Formula & Symmetry & System & Theory & Theoretical band gap [eV] & experimental value \\
\hline
wurtzite ZnS & P63mc & - & revPBE+D3(BJ) & 2.3 & band gap 3.87 eV \\
Li$_2$BaTa$_2$O$_7$ & I4/mmm, tetragonal & +0.75% strain applied along the [110] axis & PBE0@PBE & 4.7 & - \\
YCo$_4$Ni & P$\bar{6}$m2, hexagonal & - & PBE & 0.0 & - \\
GaAlAs2 & Pmn21 & - & HSE06@PBE & 1.6 & - \\
In$_3$As$_2$Sb & Imm2, orthorhombic & - & WC & 0.0 & - \\
rutile SnO$_2$ & - & - & PBE & 0.7 & band gap 3.5 eV (rutile) \\
MgZnSiGeO$_6$ & R3, rhombohedral & -3% (0001) biaxial strain & PBEsol & 3.7 & - \\
κ-Fe$_3$AlC & - & - & PBE & 0.0 & - \\